| formula | symmetry | system | theory | remark | E$_{form}$ [eV/atom] | measured |
|---|---|---|---|---|---|---|
| GaInAu$_4$Ag$_2$Mg$_4$ | #10 | - | GGA-PBEsol | - | -0.40 | - |
| C3H5NO2 | P-1 | - | r2SCAN+rVV10 | doubtful: it includes the strain energy of another functional's geometry | -0.51 | - |
| CuPt$_8$ | #139 | - | GGA-PBEsol | - | -0.04 | - |
| Ba2P2O5 | P4/mmm | - | HSE06 | doubtful: it includes the strain energy of another functional's geometry | -1.76 | - |
| La2Hg6SiGe | Amm2 | - | PET-OMat-S (machine-learned potential) | - | -0.26 | - |
| Rh4P4Se3S | R3 | - | GGA-PBEsol | - | -0.74 | - |
| RhFeLa$_2$O$_6$ | #148 | - | SCAN | doubtful: it includes the strain energy of another functional's geometry | -2.70 | - |
| Cu$_5$NiRu$_4$ | #156 | - | MACE-MPA-0 (machine-learned potential) | - | 0.17 | - |
| hexagonal GaInO$_3$ | #194 | - | MACE-MPA-0 (machine-learned potential) | - | -1.88 | - |
| NbTaHf$_5$C$_3$ | #156 | - | r2SCAN-L | doubtful: it includes the strain energy of another functional's geometry | -0.48 | - |
| WCu4 | R-3m | - | HSE06 | - | 0.25 | - |
| In$_3$B$_2$P$_5$ | #166 | - | r²SCAN | - | 0.31 | - |
| Zn$_4$Mg$_6$Se$_2$TeS$_7$ | #6 | - | GGA-PBEsol | - | -1.02 | - |
| Fe5Ni4Si3 | Imm2 | - | r²SCAN | - | -0.31 | - |
| CrV$_2$TiN$_4$ | #65 | - | GGA-PBEsol | doubtful | -1.15 | - |
| NbScSr$_2$O$_6$ | #12 | - | GGA-PBEsol | - | -3.26 | - |
| SnPd$_4$Pt$_3$ | #12 | - | GGA-PBEsol | - | -0.25 | - |
| CrB-type YGe | - | - | GGA-PBEsol | - | -0.98 | - |
| calcium pyroniobate (Ca$_2$Nb$_2$O$_7$) | #4 | - | MACE-MPA-0 (machine-learned potential) | - | -3.02 | formation enthalpy -3346 kJ/mol (298.15 K) |
| Al$_2$GaCo$_3$ | #139 | I4/mmm-ordered, unlike-pair fraction 56% | WC | doubtful: it includes the strain energy of another functional's geometry | -0.51 | - |
| AlIn$_4$P$_3$Sb$_2$ | #119 | - | vdW-DF2 | - | -0.20 | - |
| Co$_3$MoSi$_5$ | #156 | - | RPA@r2SCAN | - | -0.26 | - |
| FeTaSc$_2$ | #44 | - | OFR2 | - | -0.01 | - |
| NiInCo$_4$ | #187 | - | PET-OMat-S (machine-learned potential) | - | 0.31 | - |
| Au$_2$SrGeS$_4$ | #23 | - | r²SCAN | - | -0.83 | - |
| CuGe$_4$ | #152 | - | HSE06 | - | 0.29 | - |
| CrTi$_3$Si$_4$ | #166 | - | SCAN+rVV10 | doubtful: it includes the strain energy of another functional's geometry | -0.34 | - |
| Ca2HfSe4 | P21/m | - | HSE06 | - | -1.74 | - |
| diniobium carbide (Nb$_2$C) | #58 | - | r²SCAN | - | -0.63 | Nb2C (phase not stated): formation enthalpy -45.4 kcal/mol, or -0.656 eV/atom (298 K) |
| Sn$_2$AuPdCu$_2$ | #129 | - | LDA | doubtful: it includes the strain energy of another functional's geometry | -0.19 | - |
| CuSiS$_2$Se | #12 | - | OFR2 | doubtful: it includes the strain energy of another functional's geometry | -0.41 | - |
| SnY$_4$GeSe$_2$ | #10 | - | GGA-PBEsol | - | -1.37 | - |